EAM (force field) run on AuPt in R-3m, No. 166, +0.8% biaxial strain in the (0001) plane finished: volume = 17.2 Å^3/atom
DFT (PBEsol) run on ScMn2SbO6 in Fm-3m (remark: not the ground state) finished: volume = 12.2 Å^3/atom
DFT (PBE) run on Sn3Ti3S2O2 in C2, No. 5 finished: volume = 18.3 Å^3/atom
DFT (PBEsol) run on ordered Mg0.5Cd1.5CuO3 in P3m1, No. 156 finished: volume = 13.4 Å^3/atom
SCAN run on YKO2 in P63/mmc, at 1.5 GPa finished: volume = 18.3 Å^3/atom
DFT (PBE) run on AgTi3 in Pm-3m, No. 221, +2% biaxial strain in the (001) plane finished: volume = 17.4 Å^3/atom [observed: unstrained AgTi3 (P4/mmm): volume = 17.31 Å³/atom (diffraction)]
DFT (PBEsol) run on Al3BAs4 in R3m, No. 160 finished: volume = 20.6 Å^3/atom
DFT (r2SCAN) run on TaNb4N5 in Cm, -3% uniaxial strain along [001] finished: volume = 10.7 Å^3/atom
DFT (PBEsol) run on InGa2As3 in Cmc21 finished: volume = 24.4 Å^3/atom
DFT (PBEsol) run on GeZrCSn in Pmm2, No. 25 finished: volume = 20.5 Å^3/atom
PET-OMAD-S (machine-learned potential) run on Ni5Ge3 in C2/c, No. 15 finished: volume = 12.0 Å^3/atom
SevenNet-l3i5 (machine-learned potential) run on GaInMnO4 in R3m, No. 160 (remark: not the ground state) finished: volume = 12.6 Å^3/atom